Cu2Fe2TeS3 (space group C2) was studied in PBEsol, where its V/N equals 18.2 Å³/atom.

Within r2SCAN, β-niobium subnitride is found to have a V/N of 13.5 Å³/atom.

RuP2O7 (space group P2_1) was studied in r²SCAN+rVV10, where its magnetization M equals 0.00 μ_B/atom.

SrAuGe (space group Imm2) was studied in PBE, where its magnetization M equals 0.00 μ_B/atom.

Within r2SCAN, LiZnPS4 (space group I-4) is found to have an electronic dielectric permittivity ε_el (r2SCAN meta-GGA) of 4.60.

NaBiO2 (space group C2/c) (gap: HSE06, wavelength: 589, thickness: 500) was studied in HSE06, changed by as much as spin-orbit coupling changes PBE's, where its computed band gap with SOC equals 2.06 eV.

Within r2SCAN, HfSnSeS2 (space group Pnma) is found to have a magnetization M of 0.00 μ_B/atom.

CdMnGa4S8 (space group P-4) was studied in r²SCAN+rVV10, where its heat of formation equals -0.88 eV/atom.

CaBe6 (space group Pm-3m) was studied in PBE, where its heat of formation equals 0.81 eV/atom.

ZrNF (zirconium nitride fluoride) (space group P2_1/c) was studied in r²SCANh, where its computed minimum direct band gap equals 3.72 eV, its crystallographic density D_x equals 5.46 g cm⁻³ and its formation energy ΔE_cp relative to the most competing phases equals -99 meV per atom.

Within r²SCAN+rVV10, Tl2Hg3Se3S (space group C2) is found to have a crystallographic density D_x of 8.70 g cm⁻³, a formation energy ΔE_cp relative to the most competing phases of 3 meV per atom and an atomization energy per atom of 2.34 eV/atom.

Within r2SCAN, LaMnNiGe2 (space group I-4m2) is found to have a maximum local magnetic moment of 3.65 μB, a magnetization of 0.52 T, a Fermi-level spin polarization magnitude of 12 % and an E(lowest non-FM order) − E(FM) of 67 meV per magnetic atom.

Within r2SCAN, Ni2VSe4 (space group Cm) is found to have a heat of formation of -0.54 eV/atom.

Within DD-r²SCANH with spin-orbit coupling, SnO (tin(II) oxide) (space group Pbca) is found to have a computed band-gap energy of 1.88 eV. As measured, SnO (P4/nmm) has a band gap of 0.7 eV (indirect, approximate).

Within r2SCAN, ordered NaIn0.5Ga0.5 (space group F-43m) is found to have a magnetization M of 0.00 μ_B/atom.

Ba2CrF6 (space group P4/mbm) was studied in r2SCAN, where its computed band-gap energy equals 2.25 eV.

Within r2SCAN, elpasolite-type (NH4)2NaAlF6 is found to have a magnetization M of 0.00 μ_B/atom.

ZnPtF6 (space group R-3) was studied in HSE06, where its V/N equals 13.1 Å³/atom. In the lab, it shows a volume of 12.37 Å³/atom (diffraction).

Within r2SCAN, CaPbF4 (space group I41/amd) is found to have a magnetization M of 0.00 μ_B/atom.

LiCuO2 (space group Fd-3m) was studied in r2SCAN, where its maximum local magnetic moment equals 1.01 μB, its magnetization equals 0.68 T and its E(lowest non-FM order) − E(FM) equals 19 meV per magnetic atom.

TlPdBr3 (space group Cmcm) was studied in r²SCAN+rVV10, where its heat of formation equals -0.60 eV/atom.

Within r2SCAN, CsPbBi (space group Pc) is found to have a crystallographic density D_x of 6.86 g cm⁻³, a formation energy ΔE_cp relative to the most competing phases of -46 meV per atom and an atomization energy per atom of 2.35 eV/atom.

U2Mo (space group Fmmm) was studied in r2SCAN, where its magnetization M equals 0.00 μ_B/atom.

MnGa4 (space group Im-3m) was studied in r2SCAN, where its crystallographic density D_x equals 6.42 g cm⁻³, its formation energy ΔE_cp relative to the most competing phases equals -36 meV per atom, its atomization energy per atom equals 3.06 eV/atom and its DOS(E_F) equals 0.22 per eV per atom.